[DFT-PBE] MgCdSSe (P3m1): mean atomic volume = 26.3 A^3/atom
[DFT-PBE] Mn5In3B (P63/mcm): mean atomic volume = 15.6 A^3/atom
[DFT-PBEsol] face-centered cubic palladium: mean atomic volume = 14.5 A^3/atom; vs lab value: volume = 14.75 Å³/atom (diffraction)
[DFT-PBEsol] Tl4PbTe3 (I4/mcm): mean atomic volume = 31.0 A^3/atom; vs lab value: volume = 31.96 Å³/atom (diffraction)
[DFT-PBEsol] LiAgSnNi3O8 (R3m): mean atomic volume = 10.7 A^3/atom
[DFT-r2SCAN] TaOTe (Cmmm): mean atomic volume = 18.6 A^3/atom
[PBE+D3(BJ)] Fe2SeTe (P4/nmm), +1% uniaxial strain along [110]: mean atomic volume = 18.9 A^3/atom
[DFT-PBE] PbGe2Te3 (P-3m1): mean atomic volume = 29.6 A^3/atom